DFT results

Compound	Space group	Case	Method	Remark	Result	experiment
trigonal MoSnSi	#153	(0001) facet, 7.0 Å film	GGA-PBEsol	-	calculated electronic band gap 0.00 eV	-
β-InGaO₃	-	(100) facet, 19.4 Å film	GLLB-SC	-	calculated electronic band gap 3.66 eV	bulk InGaO3 (β-Ga2O3 type, C2/m): band gap 3.3 eV (approximate)
SnGeO4	P-421m	-	MACE-MPA-0 (machine-learned potential)	-	formation energy per atom -1.77 eV per atom	-
orthorhombic Zr₄CrN₅	#71	-	PET-OMat-S (machine-learned potential)	-	K0 232 GPa	-
trigonal Zn₃SSe₂	#156	(112̄0) facet, 6.0 Å film	PBE+D4	-	VBM depth below vacuum 5.81 eV	-
hexagonal BN	#187	S_N center (site 1 of 2), 1 in 18	PBE+D2	doubtful: the cell's symmetry or starting geometry may have kept it from a lower structure	largest local spin magnetic moment μ_spin 0.046 μ_B	-
hexagonal Y₂In	#194	(101̄0) facet, 13.8 Å film	GGA-PBE	doubtful: it includes the strain energy of another functional's geometry	surface energy γ 1.12 J/m²	-
triclinic ordered Sb₂Se₁.₅Te₁.₅	#1	-	r²SCAN0	-	calculated width of the largest electronic gap close to EF 1.261 eV; calculated highest occupied to lowest unoccupied eigenvalue gap 1.261 eV	Sb2Se1.5Te1.5 (alloy): optical gap 0.09 eV (optical properties)
α-V₂O₅	#59	-	HSE	-	calculated electronic band gap 3.32 eV	optical gap 2.3 eV (orthorhombic layered (Pmmn), single crystal, 300 K, transmission EELS)
cubic CdF₂	-	(111) facet, 9.3 Å film	rVV10	-	VBM depth below vacuum 8.37 eV	CdF2 (Fm-3m): ionisation energy 11.7 eV (photoemission threshold, UPS)
tetragonal VMoC	#119	(100) facet, 8.3 Å film	GGA-PBEsol	-	surface energy γ 2.48 J/m²	-
hexagonal ordered Cr₂Ga₀.₅Al₀.₅C	#187	Cd_Al center, 1 in 4	LAK	doubtful: it includes the strain energy of another functional's geometry	ΔE_sub 1.66 eV	-
rhombohedral ordered Hf₀.₅Ti₀.₅C	#166	Mg_Ti center, 1 in 7	GGA-PBE	-	unit cell dimension a 3.205 Å; c lattice constant 15.54 Å; mean dopant–neighbour distance over the 6 closest atoms 2.306 Å; ΔV_atom/V_atom 1.154 %	-
tetragonal CeCu₂Ge₂	#139	-	GGA-PBEsol	-	atomic volume 16.9 A^3/atom	-
NiAl2	C2/m	(100) surface, 12.6 Å film	DFT-LDA	-	density of states N(E) averaged over approximately EF ± 0.2 eV 0.460 states/eV per atom	-
Pu2C3-type La₂C₃	-	neutral V_C center, 40-atom cell, La-rich	PBE+D4	doubtful: it includes the strain energy of another functional's geometry	defect formation enthalpy ΔHf 0.54 eV	-